| compound | space group | system | functional | remark | result | measured |
|---|---|---|---|---|---|---|
| MoVS2Se2 | P-6m2 | - | PBE+D3(BJ) | - | magnetization M 0.11 μ_B/atom | - |
| In2HfSiO7 | Cm | - | PBEsol | - | formation energy from the elements -2.46 eV/atom | - |
| rhombohedral Al4C3 | R-3m | +3% biaxial strain in the (0001) plane, other dimensions held | LDA | doubtful | electron effective mass 0.32 mₑ | - |
| CdHgBe2S4 | P3m1 | [0001] axis strained uniaxially by +1.5% | HSE06@PBE | - | calculated band gap 1.71 eV | - |
| YCl | - | sheet | PBEsol+SOC | - | density of states N(E) averaged over approximately EF ± 0.2 eV 1.568 states/eV per atom | - |
| Zr3S5Te | - | sheet | PBE+SOC | - | ionization energy 5.05 eV | - |
| MoReTe4 | P-6m2 | pressurized to 3 GPa | PBE | doubtful: the k-mesh, or the interpolation on it, may be too coarse | N(EF) 0.614 states/eV per atom; DOS spin polarization near EF 38.82 % | - |
| chalcopyrite zinc silicon diarsenide | - | biaxially strained by -1% in the (001) plane | PBEsol | without LO-TO splitting | highest phonon wavenumber at q = 0 (without LO–TO splitting) 395 1/cm | - |
| hexagonal close-packed titanium | - | - | RPBE | - | volume per atom 17.9 Å3/atom | volume = 17.64 Å³/atom (diffraction) |
| Ge3Si3N8 | Imm2 | biaxially strained by +1% in the (001) plane | PBEsol | - | calculated band gap 1.94 eV | - |
| thorium orthogermanate | I4_1/amd | [100] axis strained uniaxially by -1% | PBEsol | - | calculated minimum vertical band gap 4.032 eV | - |
| WMoSe4 | - | nanosheet, εxx = +2.25%, other strain components zero, x ∥ shortest lattice vector | HSE06 | - | ionization energy 5.67 eV | - |
| rock-salt chromium(III) nitride | Fm-3m | - | PBE | not the ground state | magnetization M 1.24 μ_B/atom | - |
| YAl3N4 | P3m1 | - | r2SCAN | - | calculated band gap 2.77 eV | - |
| Ta3V7C6 | P-62m | - | PBE | - | density of states N(E) averaged over approximately EF ± 0.4 eV 0.565 states/eV per atom | - |
| HfZr3O8 | Amm2 | biaxially strained by +1.5% in the (001) plane | PET-MAD-S 1.6 (machine-learned potential) | - | strain energy 8.829 meV/atom; average of the two in-plane principal stresses (tension taken as positive) 8.202 GPa | - |
| In2AsSb | P3m1 | [0001] axis strained uniaxially by -3% | PBE | - | average transverse strain 0.693 % | - |
| body-centered cubic gold | - | - | PBE | - | N(EF) 0.301 states/eV per atom; mean Fermi speed 13.70 10⁵ m/s; single-crystal elastic constant C11 130.7 GPa; single-crystal elastic constant C12 140.4 GPa; single-crystal elastic constant C44 55.25 GPa | - |
| Sn4SSe3 | Cc | - | r²SCAN+rVV10 | doubtful: the k-mesh, or the interpolation on it, may be too coarse | volume per atom 26.2 Å3/atom | - |
| GeZrCSn | R3m | - | optB86b-vdW | - | density of states N(E) averaged over approximately EF ± 0.2 eV 0.390 states/eV per atom; mean Fermi speed 6.760 10⁵ m/s | - |
| TiMg | Pm-3m | - | LDA | - | formation energy from the elements 0.29 eV/atom | - |
| magnesium dihydride | Imma | Imma symmetry before relaxation | PET-MAD-S 1.6 (machine-learned potential) | - | ΔE relative to the rutile structure 128.5 meV/atom | - |
| aluminum(III) oxide | R3m | [0001] axis strained uniaxially by +2.4% | PET-MAD-S 1.6+D3(BJ) (machine-learned potential) | - | lowest optical phonon frequency at Γ (imaginary shown as negative) 218.6 1/cm | - |
| InGa3S4 | P3m1 | - | r²SCAN+D3(BJ) | - | density 4.148 g/cm³; mean NN distance 2.378 angstrom; unit cell dimension a 3.645 angstrom; unit cell dimension c 15.73 angstrom; average of the 3 shortest interatomic distances from the S site 2.378 angstrom | - |
| SnGe2Se2Te | P3m1 | [11-20] axis strained uniaxially by +0.75% | PBEsol | - | calculated minimum vertical band gap 0.390 eV | - |
| FeNiBAs | Pm | pressurized to 6 GPa | PBE | doubtful: the cell isn't fully relaxed | volume per atom 11.2 Å3/atom | - |
| Pb3SnS2Se2 | Pmmm | - | PET-OMAD-S (machine-learned potential) | - | formation energy from the elements -0.50 eV/atom | - |
| Cd2ZnO3 | Imm2 | - | r2SCAN | - | formation energy from the elements -1.30 eV/atom | - |
| ZrW2S6 | P-3m1 | - | HSE06 | - | calculated band gap 0.00 eV | - |
| KNi3Sn3 | Pmmn | - | PBE | - | magnetization M 0.00 μ_B/atom | - |
| palladium ditelluride | Pa-3 | - | HSEsol | doubtful: the step to a band edge, which was taken from another method's bands, may not hold here | calculated band gap 0.00 eV | PdTe2 (P-3m1): band gap = 0 eV (a metal, no gap) |
| Ga2TeSe | R3m | - | PBE+D3(BJ) | - | single-crystal elastic constant C33 34.00 GPa; single-crystal elastic constant C44 10.07 GPa; Poisson's ratio (Voigt–Reuss–Hill average) 0.247 | - |